Calculated properties

hexagonal AlTa4GeC2 (#187) was studied in DFT (LDA), where its ΔEf equals -0.57 eV/atom.

orthorhombic cuprous tetrachloroaluminate (#65) was studied in PET-MAD-S 1.6 (machine-learned potential) (remark: doubtful: it includes the strain energy of another functional's geometry), where its ΔEf equals -1.29 eV/atom.

Within DFT-PBEsol, monoclinic GaAlAs2 (#8) (Cm order with 44% unlike pairs) is found to have a ΔEf of -0.36 eV/atom.

Experimentally, ZrTe2 (P-3m1) has a formation enthalpy of -294.1 kJ/mol, or -1.016 eV/atom (powder, 298.15 K, fluorine combustion calorimetry). Within DFT-PBE, orthorhombic zirconium(IV) telluride (#64) (remark: doubtful: it includes the strain energy of another functional's geometry) is found to have a ΔEf of -0.87 eV/atom.

Within DFT (LDA), tetragonal Sn2ZrBa3O9 (#123) (remark: doubtful: it includes the strain energy of another functional's geometry) is found to have a ΔEf of -3.02 eV/atom.

Within SCAN, monoclinic PdCrOSe (#6) (remark: doubtful: it includes the strain energy of another functional's geometry) is found to have a ΔEf of -0.89 eV/atom.

monoclinic Fe3RuN (#5) was studied in DFT-PBE, where its ΔEf equals 0.22 eV/atom.

Within DFT-r2SCAN, tetragonal Ge4SeTe3 (#123) is found to have a ΔEf of -0.02 eV/atom.

Co6ZrVGe5 (P-6m2) was studied in DFT-PBEsol, where its ΔEf equals -0.37 eV/atom.

Within DFT-r2SCAN, trigonal AlGa5Sb6 (#156) is found to have a ΔEf of -0.24 eV/atom.

tetragonal Bi2GaIn (#123) was studied in DFT-PBE, where its ΔEf equals 0.07 eV/atom.

Within MS2, tetragonal VNb2CN2 (#107) (remark: doubtful: it includes the strain energy of another functional's geometry) is found to have a ΔEf of -0.92 eV/atom.

Within DFT-PBE, rhombohedral RuTiO3 (#161) is found to have a ΔEf of -2.00 eV/atom.

rhombohedral GaAl3H12 (#166) was studied in SevenNet-0 (machine-learned potential), where its ΔEf equals 0.00 eV/atom.

Within r2SCAN+rVV10, rhombohedral AlGaMg3O6 (#160) is found to have a ΔEf of -2.74 eV/atom.

Within PBE+D3, monoclinic Bi2Mg3S2Cl8 (#12) (remark: doubtful: it includes the strain energy of another functional's geometry) is found to have a ΔEf of -1.27 eV/atom.

tetragonal CoTiHfSi2 (#119) was studied in DFT-PBE, where its ΔEf equals -0.55 eV/atom.

InGaAl2PAs3 (Amm2) was studied in PW91 (remark: doubtful: it includes the strain energy of another functional's geometry), where its ΔEf equals -0.40 eV/atom.

Within DFT-PBE, orthorhombic C3Si5 (#38) (remark: doubtful: it includes the strain energy of another functional's geometry) is found to have a ΔEf of 0.51 eV/atom.

VNbMo2O10 (P4mm) was studied in DFT-PBEsol (remark: doubtful: it includes the strain energy of another functional's geometry), where its ΔEf equals -2.26 eV/atom.

Within DFT-PBE, Ba2In2MnO6 (I4/mmm) (remark: doubtful: it includes the strain energy of another functional's geometry) is found to have a ΔEf of -1.91 eV/atom.

hexagonal GaInLu2O6 (#187) was studied in DFT-PBE, where its ΔEf equals -2.64 eV/atom.

Within PET-OMat-S (machine-learned potential), Ir2PtNiSi4 (Pm) is found to have a ΔEf of -0.65 eV/atom.

Within DFT-PBEsol, YbAu2In (Fm-3m) is found to have a ΔEf of -0.74 eV/atom.